Pt2Mo-type VNi$_{2}$, -1.5% biaxial strain in the (100) plane | r²SCAN | average band velocity magnitude at E$_{F}$ 3.420 10⁵ m/s | strain energy 6.467 meV/atom | average in-plane stress (tensile positive) -5.841 GPa
Hf3TiSe8, sheet | rev-vdW-DF2 | ionization energy 5.57 eV
Sc4GeAlC2 (P-6m2) | SevenNet-l3i5 (machine-learned potential) | lowest optical phonon frequency at Γ (imaginary shown as negative) 81.13 cm⁻¹
ordered Si$_{0.5}$Ge$_{0.125}$Sn$_{0.375}$ (Cmm2, no. 35), -0.8% biaxial strain in the (001) plane | vdW-DF-C09 | calculated VBM–CBM gap 0.00 eV
hcp cobalt (P6$_{3}$/mmc, no. 194) | PBE (remark: without LO-TO splitting) | highest Γ-point phonon frequency 234 cm⁻¹
LaLuAl$_{2}$O$_{6}$ (Imm2, no. 44) | revTPSS | average volume per atom 10.3 Å^3/atom
TaNbW2Se8 (Pmm2), +1.6% biaxial strain in the (010) plane | rev-vdW-DF2 | N(E) within ~0.4 eV of E$_{F}$ 0.376 states/eV per atom | strain energy 6.679 meV/atom | average in-plane stress (tensile positive) 3.172 GPa
NbAg (P4/mmm, no. 123) | PBEsol | N(E) within ~0.2 eV of E$_{F}$ 0.912 states/eV per atom | average band velocity magnitude at E$_{F}$ 5.545 10⁵ m/s
Pb3Zr2O7 (I4/mmm), at 12 GPa | r²SCAN | average volume per atom 14.1 Å^3/atom
Ge2SiC (Pmm2), at 2.5 GPa | PBEsol | longest center-to-vertex distance in the Si coordination polyhedron 2.326 angstrom | change in cell volume -2.252 %
D022 tantalum trialuminide, +1% uniaxial strain along [001] | vdW-DF-C09 | lowest optical phonon frequency at Γ (imaginary shown as negative) 156.7 cm⁻¹
Au$_{2}$FI (Amm2, no. 38) | r²SCAN+rVV10 | total DOS at the Fermi energy 0.482 states/eV per atom | average band velocity magnitude at E$_{F}$ 2.937 10⁵ m/s
CuPt-ordered In2PAs (R3m) | PBEsol | ΔE$_{f}$ -0.19 eV atom⁻¹
NiSbS (P213) | PBEsol | average volume per atom 16.8 Å^3/atom; vs experiment: volume = 16.95 Å³/atom (diffraction)
HfMoSi (Pnma), +4.5% biaxial strain in the (001) plane, other dimensions held | PBEsol | mean nearest-neighbor separation 2.636 angstrom | shortest bond length from Si to its first coordination sphere 2.556 angstrom | longest center-to-vertex distance in the Si coordination polyhedron 2.916 angstrom
BiRuFe$_{2}$O$_{6}$ (R3, no. 146) | PET-OMat-S (machine-learned potential) | average volume per atom 12.0 Å^3/atom
Mn$_{2}$PBr (P3m1, no. 156), on the lattice of Mn2PI | PBE | N(E) within ~0.2 eV of E$_{F}$ 0.876 states/eV per atom | average band velocity magnitude at E$_{F}$ 1.788 10⁵ m/s | degree of spin polarisation around E$_{F}$ -62.69 % | largest local spin magnetic moment μ$_{spin}$ 3.966 μ_B
ordered Sn$_{0.5}$Ge$_{0.5}$Pb$_{3}$ (P-42m, no. 111) | TPSS | N(E) within ~0.2 eV of E$_{F}$ 0.247 states/eV per atom
Ge$_{3}$Si$_{11}$ (Imm2, no. 44), at 3 GPa | SevenNet-l3i5 (machine-learned potential) | average volume per atom 20.4 Å^3/atom
HfWN2 (P-6m2), P-6m2 order with 25% unlike pairs | PBE | N(E) within ~0.4 eV of E$_{F}$ 0.178 states/eV per atom
NiFe (R-3m, no. 166), +1.5% biaxial strain in the (0001) plane | PBEsol (remark: doubtful) | strain energy 5.846 meV/atom
Cu$_{2}$H$_{2}$OS (Pm, no. 6), -0.8% biaxial strain in the (001) plane | PBE (remark: doubtful: the gap is so narrow that the bands may be crossed or inverted) | calculated VBM–CBM gap 0.03 eV
KLi$_{2}$BN$_{2}$ (I4/mmm, no. 139) | PET-OMat-S (machine-learned potential) | G$_{Hill}$ 23.71 GPa | isotropic Young's modulus in the Voigt–Reuss–Hill (VRH) scheme 62.48 GPa | stiffness matrix element C11 76.39 GPa | stiffness matrix element C12 61.40 GPa | stiffness matrix element C13 34.92 GPa | stiffness matrix element C33 99.10 GPa
SnGe$_{2}$SiO$_{8}$ (Pmmm, no. 47) | r²SCAN+rVV10 | m$_{h}$* (harmonic average over directions) 1.391 m_e